When Cd3Se2Te (#36) (under uniaxial strain of -1.2% in the [100] direction) is calculated with bond-order (force field), the volume is 29 Å³ per atom.
We ran MACE-MPA-0 (machine-learned potential) on AsIn2N (#156) (ε_biax = -1% in the (0001) plane) and found that its volume is 22 Å³ per atom.
We ran MACE-MPA-0 (machine-learned potential) on GaInP2 (#156) and found that its volume is 24 Å³ per atom.
When CrWCN (P3m1) is calculated with DFT-PBEsol, the volume is 9 Å³ per atom.
When Ag3Se2Tl (#12) (ε_biax = -0.8% in the (001) plane) is calculated with DFT (r2SCAN), the volume is 24 Å³ per atom.
We ran DFT-PBEsol on CN4Ti2W3 (#156) (ε_biax = -0.5% in the (0001) plane) and found that its volume is 10 Å³ per atom.
We ran rev-vdW-DF2 on SnCdO2 (Cm) (-0.5% biaxial strain in the (010) plane) and found that its volume is 16 Å³ per atom.
When L12 Ag3Mg (#221) (ε_biax = +1.5% in the (001) plane) is calculated with MACE-MPA-0 (machine-learned potential), the volume is 18 Å³ per atom. Experiment gives unstrained Ag3Mg (Pm-3m) a volume of 17.34 Å³/atom (diffraction).
We ran DFT-PBE on TeZn and found that its volume is 30 Å³ per atom. In experiments on it, the volume is 28.22 Å³/atom (diffraction).
When C4Nb3Ti3 (#164) (at 10 GPa) is calculated with DFT-PBEsol, the volume is 12 Å³ per atom.
When B4GdNi4 (#137) is calculated with PBE+U, the volume is 10 Å³ per atom.
We ran DFT (LDA) on Ti2SiGe (P-6m2) (-2% biaxial strain in the (11-20) plane) and found that its volume is 16 Å³ per atom.
We ran PET-MAD-S 1.6 (machine-learned potential) on β-quartz O2Si (ε_biax = +1% in the (11-20) plane) and found that its volume is 14 Å³ per atom. In the lab, unstrained O2Si (P6222) shows a volume of 13.23 Å³/atom (diffraction).
When fcc La is calculated with PET-MAD-S 1.6 (machine-learned potential), the volume is 36 Å³ per atom. Experimentally, it has a volume of 37.13 Å³/atom (diffraction).
When Nb2O5 (Cmmm) (+1.6% uniaxial strain along [100]) is calculated with DFT-PBE, the volume is 14 Å³ per atom. When unstrained Nb2O5 (C2/c) is measured, the volume is 11.91 Å³/atom (diffraction).
When SeO2 (Pmc21) (+2% biaxial strain in the (001) plane) is calculated with PET-OMAD-S+D3(BJ) (machine-learned potential), the volume is 14 Å³ per atom. As measured, unstrained SeO2 (P42/mbc) has a volume of 14.75 Å³/atom (286 K, diffraction).
When Li2MnO2 (#164) (under uniaxial strain of +0.5% in the [0001] direction) is calculated with DFT-PBEsol, the volume is 9 Å³ per atom. As measured, unstrained Li2MnO2 (P-3m1) has a volume of 9.38 Å³/atom (diffraction).
We ran DFT-PBEsol on rutile WO2 (P42/mnm) (-0.8% biaxial strain in the (001) plane) and found that its volume is 11 Å³ per atom. In experiments on unstrained WO2 (P21/c), the volume is 11.09 Å³/atom (diffraction).
We ran SevenNet-0+D3(BJ) (machine-learned potential) on MgO4Zn3 (#156) (ε_biax = -0.5% in the (10-10) plane) and found that its volume is 12 Å³ per atom.
When Ge3N8Si3 (#9) (ε_biax = +2% in the (001) plane) is calculated with CHGNet 0.3.0 (machine-learned potential), the volume is 12 Å³ per atom.
When NbScSi2 (#31) (ε_biax = +2.4% in the (010) plane) is calculated with PET-MAD-S 1.6 (machine-learned potential), the volume is 17 Å³ per atom.
We ran DFT-PBEsol on In3PSb2 (#44) (under uniaxial strain of -1.5% in the [100] direction) and found that its volume is 31 Å³ per atom.
When C2SiTi (#186) is calculated with DFT-PBEsol, the volume is 12 Å³ per atom.
When Ga4InP3Sb2 (#8) is calculated with DFT-PBE, the volume is 26 Å³ per atom.
We ran DFT-PBEsol on H3KSn (#221) and found that its volume is 16 Å³ per atom.
When O5TaV (#107) is calculated with DFT-PBE, the volume is 17 Å³ per atom. In experiments on O5TaV (Pnma), the volume is 16.19 Å³/atom (diffraction).
When Cl2Co (#122) is calculated with DFT-PBE (remark: not the ground state), the volume is 28 Å³ per atom. Measurements on Cl2Co (R-3m) find a volume of 21.09 Å³/atom (diffraction).
We ran optB88-vdW on AlB2-type B2Hf (under uniaxial strain of +1.6% in the [0001] direction) and found that its volume is 10 Å³ per atom. Measurements on unstrained B2Hf (P6/mmm) find a volume of 9.90 Å³/atom (diffraction).
When AlGaO3 (#148) (at 4.5 GPa) is calculated with PET-OMat-S (machine-learned potential), the volume is 9 Å³ per atom.
When In3N4Y (#65) is calculated with MACE-MPA-0 (machine-learned potential), the volume is 13 Å³ per atom.
When S5Se3Sn4 (#160) (under uniaxial strain of -0.75% in the [1-100] direction) is calculated with DFT-PBEsol, the volume is 24 Å³ per atom.
We ran DFT (r2SCAN) on Mo2Ru2CP3 (P3m1) (+0.75% biaxial strain in the (0001) plane) and found that its volume is 13 Å³ per atom.